Simulation summary

PBEsol gives Sn₂Sb₂Te₂Se₃ in Cm, #8 a V/N of 29 A^3/atom. PBEsol predicts that CsKPdSi₂ in P-6m2, #187 has a V/N of 40 A^3/atom. PET-OMAD-S (machine-learned potential) gives MgCdZnO₃ in Cm, #8 a V/N of 13 A^3/atom. PET-MAD-S 1.6 (machine-learned potential) gives HfSnO4 in Cmmm (at 3 GPa) a V/N of 12 A^3/atom. r2SCAN+SOC predicts that Mg₂LaYZn₄In₂ in C222, #21 has a V/N of 22 A^3/atom. r2SCAN gives Ag₃BiTe₄ in C2/m, #12 a V/N of 28 A^3/atom. PBEsol gives Ge₂AlTaO₆ in Pmm2, #25 a V/N of 12 A^3/atom. PBEsol predicts that BaTaNO₂ in P4mm, #99 has a V/N of 14 A^3/atom. r2SCAN+SOC predicts that KAuSe in Cmcm has a V/N of 30 A^3/atom. In experiments on it, the volume is 29.27 Å³/atom (diffraction). PBEsol predicts that Sc6Co3NiZn2 in I4mm has a V/N of 16 A^3/atom. r2SCAN predicts that BeHgZn₂S₄ in R3m, #160 (uniaxially strained by +0.75% along [1-100]) has a V/N of 20 A^3/atom. MACE-MPA-0 (machine-learned potential) predicts that Sr2AlNbO6 in Fm-3m (+0.5% biaxial strain in the (110) plane) has a V/N of 12 A^3/atom. r2SCAN predicts that Zr4Si3GeTe2Se2 in Fmm2 has a V/N of 21 A^3/atom. r2SCAN predicts that TiCuAl₄ in P3m1, #156 has a V/N of 15 A^3/atom. PBEsol predicts that In3AlP3Sb in Cm has a V/N of 26 A^3/atom. r2SCAN predicts that Ti₂TaAl in Fm-3m, #225 has a V/N of 17 A^3/atom. HISS predicts that C40 VSi2 in P6422 has a V/N of 12 A^3/atom. As measured, it has a volume of 12.82 Å³/atom (diffraction). rMS-RPBEl predicts that YCu₄In in F-43m, #216 has a V/N of 16 A^3/atom. r2SCAN+SOC gives WV₂C₂ in R-3m, #166 a V/N of 11 A^3/atom. r2SCAN gives NiCu₂Al in P4/mmm, #123 a V/N of 12 A^3/atom. PBEsol predicts that Ga2Al2N3P in Cmm2 has a V/N of 13 A^3/atom. MACE-MPA-0 (machine-learned potential) gives NaAgGa2O4 in R-3m (2 + 2 superlattice) a V/N of 13 A^3/atom. PET-MAD-S 1.6 (machine-learned potential) predicts that FrCsAt2 in P4/mmm has a V/N of 59 A^3/atom. PBEsol predicts that BaHfBi2 in R-3m (-2% biaxial strain in the (0001) plane) has a V/N of 32 A^3/atom. PBEsol predicts that Ag₂BaGeCl₆ in R3, #146 has a V/N of 26 A^3/atom. PBE0 predicts that B2 barium monotelluride has a V/N of 38 A^3/atom. In experiments on BaTe (Fm-3m), the volume is 42.62 Å³/atom (diffraction). LDA gives SnGeSeTe in P21/m (+1% uniaxial strain along [010]) a V/N of 27 A^3/atom. r2SCAN gives FrLuSe₂ in R-3m, #166 a V/N of 32 A^3/atom. SevenNet-l3i5+D3(BJ) (machine-learned potential) gives TiAs₂O₆Cl₂ in P-3, #147 a V/N of 20 A^3/atom. SevenNet-0+D3(BJ) (machine-learned potential) predicts that Ba₂CdTeO₆ in R-3, #148 (ε_biax = +2.4% in the (0001) plane) has a V/N of 15 A^3/atom. r2SCAN gives Ti₃Sb in Pm-3m, #221 a V/N of 18 A^3/atom. When Ti3Sb (Pm-3n) is measured, the volume is 17.76 Å³/atom (diffraction). r2SCAN gives AlO (aluminium(II) oxide) in Imm2, #44 a V/N of 15 A^3/atom.